Computed values

LDA (VWN)+SOC gives cubic intermetallic MgZr3 (Pm-3m) (remark: doubtful) a Fermi-surface average of v_F of 2.405 10⁵ m/s.

As measured, unstrained MoO3 (orthorhombic alpha-MoO3, Pnma) has a band gap of 3.2 eV. r²SCAN gives cubic molybdenum(VI) oxide (on the lattice of ReO3) a calculated VBM–CBM gap of 0.20 eV.